Relaxed structures from a DFT study of Ag on Sr's site in SrTiO3 (Pm-3m)

They can include metastable forms and reference structures, such as a clean host or a free molecule. Learned potentials proposed many of the starting structures, and made any amorphous part.

A periodic cell (AgO36Sr11Ti12, charge +2, net moment 1 μB), relaxed in HSE06 with forces of up to 0.19 eV/Å left:
60
Lattice="3.9067 7.8133 3.9067 3.9067 3.9067 -7.8133 -3.9067 7.8133 -3.9067" pbc="T T T"
Ti 1.865 9.838 -9.841
O 1.933 11.733 -9.776
Ti 1.892 13.621 -9.809
O 0.032 9.647 -9.678
O 2.111 7.786 -9.605
O 2.117 15.666 -9.596
Sr 3.803 11.744 -7.91
Sr 3.876 7.751 -7.828
Sr -0.053 7.871 -7.809
O 1.996 9.854 -7.776
Sr 0.004 11.739 -7.799
O 1.991 13.598 -7.782
Sr 3.881 15.72 -7.832
O 1.857 7.753 -6.015
Ti 5.76 13.818 -5.955
O 1.865 15.664 -6.009
Ti 5.768 9.626 -5.94
Ti 1.933 9.787 -5.935
O 0.007 9.881 -5.88
O 0.002 13.573 -5.877
Ti 1.883 13.722 -5.922
Ti 1.981 5.845 -5.807
O 3.946 6.005 -5.778
O -1.682 7.817 -5.768
O 3.929 9.613 -5.802
Ti -1.911 9.741 -5.811
O 2.071 11.71 -5.778
O 3.935 13.82 -5.79
O 2.037 3.91 -5.582
Ag 7.164 11.715 -4.546
Sr 0.044 11.704 -3.967
Sr -0.007 3.958 -3.946
O -1.869 5.744 -3.865
O 1.929 5.975 -3.896
Sr 0 7.826 -3.881
Sr 3.827 7.803 -3.855
O 1.925 9.67 -3.9
O -1.872 9.913 -3.865
O 5.997 10.151 -3.92
Sr 3.831 11.729 -3.918
O 6.004 13.289 -3.912
O 1.885 13.784 -3.871
O 1.885 17.453 -3.873
O 1.795 3.853 -2.04
Ti 1.864 5.875 -1.958
Ti 1.88 9.806 -2.018
O 3.937 9.883 -2.017
O 1.802 11.768 -2.031
O 3.934 13.547 -2.018
Ti 2.023 13.752 -1.975
O 0.03 5.947 -1.904
O 0.03 9.692 -1.903
Ti 5.822 9.857 -1.861
O 2.036 7.815 -1.83
O -0.017 14.061 -1.807
Sr 3.892 7.83 -0.066
O 2.006 5.707 0.031
O 2.021 9.911 0.029
O 1.729 7.813 1.726
O 3.899 9.388 2.113

A periodic cell (AgO36Sr11Ti12, charge +2, net moment 1 μB), relaxed in DD-RSH-CAM with forces of up to 0.13 eV/Å left:
60
Lattice="3.9067 7.8133 3.9067 3.9067 3.9067 -7.8133 -3.9067 7.8133 -3.9067" pbc="T T T"
O 0.009 9.777 -9.784
Ti 1.952 13.638 -9.705
O 2.35 5.719 -7.821
Sr 0.018 7.849 -7.847
O -1.816 9.718 -7.761
O 1.888 9.756 -7.771
Sr 0.043 11.726 -7.831
O 2.098 13.666 -7.809
Sr 3.88 15.644 -7.839
Ti 5.72 13.753 -5.968
O 2.07 7.779 -5.891
O 5.748 7.79 -5.913
Ti -1.807 9.849 -5.943
Ti 2.057 9.794 -5.907
O 3.937 9.913 -5.922
Ti 2.065 5.868 -5.785
O 1.848 11.699 -5.841
Ti 1.891 13.703 -5.836
O 2.055 15.585 -5.845
O 5.737 15.575 -5.807
O -0.03 9.607 -5.704
O 3.948 13.503 -5.686
O 3.909 5.803 -5.577
O -1.831 5.778 -3.885
O 1.846 5.84 -3.887
Sr -0.018 7.785 -3.907
Sr 3.929 7.821 -3.898
O -2.357 9.623 -3.921
O 2.059 9.746 -3.891
O 5.771 9.681 -3.886
Sr 0.076 11.737 -3.915
Sr 3.975 11.694 -3.891
O 1.863 13.712 -3.877
O -0.064 9.831 -2.143
O 3.885 13.786 -2.06
Ti -2.016 5.923 -2.031
O 3.929 5.942 -2.029
O 1.868 7.799 -1.962
Ti 1.991 9.742 -2.038
Ti 5.914 9.822 -2.041
O 2.053 11.704 -1.958
Ti 1.952 13.603 -1.963
O 2.089 3.881 -1.883
O 0.026 5.761 -1.865
Ti 1.897 5.891 -1.941
O -1.849 7.778 -1.887
O 3.889 9.675 -1.855
O 5.744 11.69 -1.888
O -0.001 13.402 -1.921
O 1.567 15.639 -1.815
Sr -0.038 7.784 -0.052
Sr 3.926 7.826 -0.068
Sr 3.919 11.8 -0.115
Sr -0.005 3.961 -0.011
O 2.031 5.924 0.028
O 1.778 9.724 0.016
O 3.903 10.007 1.701
Ti 2.061 5.772 1.938
O 2.357 7.831 2.086
Ag 3.906 8.441 3.274

A periodic cell (AgO36Sr11Ti12, net moment 1 μB), relaxed in DD-RSH-CAM with forces of up to 0.11 eV/Å left:
60
Lattice="3.9067 7.8133 3.9067 3.9067 3.9067 -7.8133 -3.9067 7.8133 -3.9067" pbc="T T T"
Ag 0.199 11.725 -11.391
O 1.944 7.808 -9.741
Ti 1.993 9.644 -9.724
O -0.011 9.756 -9.723
Ti 1.973 13.795 -9.724
O 2.006 9.84 -7.867
O 1.892 13.597 -7.868
Sr 0.004 7.814 -7.754
Sr 3.944 7.807 -7.763
Sr 0.014 11.736 -7.764
Sr 3.943 15.641 -7.767
O 3.91 5.838 -5.949
O -1.931 7.804 -5.866
O 1.961 7.8 -5.946
O -0.011 9.761 -5.944
O 3.887 13.664 -5.944
O 1.947 15.607 -5.947
O -0.006 5.861 -5.827
Ti 1.962 5.879 -5.824
O 5.845 7.819 -5.827
Ti -1.924 9.788 -5.804
Ti 1.995 9.799 -5.817
O 3.898 9.775 -5.837
Ti 5.918 9.827 -5.78
O 1.936 11.707 -5.846
Ti 5.939 13.611 -5.779
Ti 2.016 13.708 -5.819
O 2.002 5.917 -3.951
Sr 0.047 3.909 -3.889
Sr 0.038 7.832 -3.885
O 1.896 9.713 -3.948
O 5.876 9.788 -3.945
O -1.873 9.864 -3.949
Sr 0.056 11.753 -3.897
O 2.002 13.707 -3.945
O 5.76 13.65 -3.947
Sr 3.909 7.853 -3.849
Sr 3.927 11.743 -3.842
O -1.995 7.816 -2.093
O -0.01 13.64 -2.062
O -0.016 1.987 -1.967
O 1.939 3.903 -2.049
O -0.043 5.895 -2.032
O 3.881 9.754 -2.02
O 1.934 11.7 -2.022
Ti 2 5.884 -1.9
O 3.884 5.853 -1.923
O 1.945 7.801 -1.933
O -0.04 9.723 -1.921
Ti 1.987 9.798 -1.898
Ti 5.906 9.811 -1.913
O 5.804 11.705 -1.897
Ti 1.944 13.726 -1.889
O 1.884 5.802 -0.039
Sr 3.96 7.835 0.036
O 5.806 9.707 -0.047
O 1.981 9.809 -0.033
O 1.901 13.604 -0.033
Sr 0.066 7.822 0.065
O 1.926 7.813 1.844

A periodic cell (AgO36Sr11Ti12, charge +3), relaxed in r2SCAN with forces of up to 0.12 eV/Å left:
60
Lattice="3.9067 7.8133 3.9067 3.9067 3.9067 -7.8133 -3.9067 7.8133 -3.9067" pbc="T T T"
O 0.625 12.277 -10.301
Ti 1.957 9.594 -9.757
O 1.969 15.603 -9.555
O 0.069 9.639 -9.526
O 1.858 13.39 -7.911
O 2.134 9.902 -7.83
Sr -0.062 11.697 -7.775
O 3.954 5.755 -6.071
O 0.048 9.773 -5.982
O 3.972 13.689 -6.036
O 1.966 15.598 -6.046
Ti 1.814 5.848 -5.91
O 2.086 7.787 -5.897
Ti 1.986 9.791 -5.895
Ti 1.933 13.68 -5.859
Ti 5.82 13.682 -5.893
O -1.868 7.804 -5.842
Ti -1.902 9.77 -5.774
O 2.051 11.691 -5.773
O 0.017 13.59 -5.792
O 1.932 3.918 -5.716
O -0.016 5.852 -5.718
O 3.996 9.779 -5.673
Ag 7.375 11.771 -4.313
Sr 0.065 7.835 -3.964
Sr 0.123 11.759 -3.954
Sr 0.031 3.922 -3.948
O 2.051 5.93 -3.889
Sr 3.866 7.802 -3.861
O 1.875 9.702 -3.882
O -1.637 9.913 -3.875
O 6.246 10.019 -3.876
Sr 3.88 11.72 -3.887
O 2.087 13.716 -3.944
O 5.633 13.675 -3.89
Sr 3.852 15.606 -3.861
O 3.98 9.756 -2.12
O 0.036 13.594 -2.124
O 1.799 3.884 -2.009
Ti 1.932 5.906 -2.004
O -0.042 6.102 -2.031
Ti 2.047 9.782 -1.99
O -1.752 3.887 -1.905
Ti 5.925 9.82 -1.891
Ti -1.797 9.868 -1.944
O 1.966 11.687 -1.931
Ti 1.887 13.739 -1.888
O 2.074 7.798 -1.842
O 0.03 9.607 -1.792
O 0.038 1.758 -1.533
Sr 0.034 3.88 0.007
O 1.86 5.769 0.045
Sr 0.067 7.798 0.038
Sr 3.964 7.798 -0.023
O 5.734 9.694 0.022
Sr 0.029 11.791 0.014
O 2.207 9.772 0.064
O 1.862 13.687 0.064
Ti 1.961 5.806 1.906
O 2.085 7.795 1.964

A periodic cell (AgO36Sr11Ti12, charge +2, net moment 1 μB), relaxed in DD-RSH-CAM with forces of up to 0.15 eV/Å left:
60
Lattice="3.9067 7.8133 3.9067 3.9067 3.9067 -7.8133 -3.9067 7.8133 -3.9067" pbc="T T T"
Ti 1.879 9.837 -9.807
O 1.929 11.731 -9.7
O 2.005 9.736 -7.796
Sr -0.019 11.723 -7.765
Sr 3.859 11.696 -7.819
O 1.926 13.699 -7.824
Sr 3.871 15.683 -7.789
O 2.065 3.922 -5.91
O 3.916 5.853 -5.931
O 2.033 7.751 -5.854
O 5.793 7.774 -5.89
O 0.012 9.74 -5.904
Ti 1.978 9.779 -5.903
O 1.967 11.696 -5.88
O 3.923 13.688 -5.898
O 0.022 5.817 -5.84
Ti 5.833 9.652 -5.788
Ti -1.877 9.783 -5.754
O 3.923 9.8 -5.83
O 5.884 11.728 -5.787
O 0.002 13.624 -5.828
Ti 1.884 13.686 -5.822
O 1.926 15.617 -5.824
O 3.921 17.481 -5.778
Ti 1.838 5.854 -5.737
Ag 7.403 12.02 -4.136
Sr -0.018 3.955 -3.888
O 1.969 5.807 -3.906
Sr -0.012 7.823 -3.883
O -1.816 9.736 -3.9
O 5.879 9.675 -3.925
O 1.92 9.761 -3.896
Sr 0.028 11.741 -3.912
Sr 3.871 11.735 -3.909
O 1.982 13.63 -3.91
O 5.84 13.646 -3.931
Sr 3.82 15.68 -3.884
Sr 3.902 7.838 -3.804
O -1.895 3.888 -1.964
O 0.005 5.906 -1.963
O 1.993 7.79 -1.974
Ti 2.007 9.824 -2
O 3.921 9.817 -2.001
O -0.004 13.602 -1.999
O 1.993 15.59 -2.01
O 1.892 3.852 -1.916
Ti 1.901 5.915 -1.871
Ti -1.814 9.735 -1.908
O 0.018 9.741 -1.877
Ti 5.869 9.79 -1.902
O 1.945 11.685 -1.926
Ti 1.863 13.738 -1.912
Sr -0.023 3.923 -0.035
O 1.913 5.897 0.016
Sr 3.9 7.829 0.03
O 2.032 9.723 0.016
O 5.8 9.79 -0.015
O 1.956 13.645 0.014
Ti 1.852 9.878 1.84
O 3.884 9.654 2.083
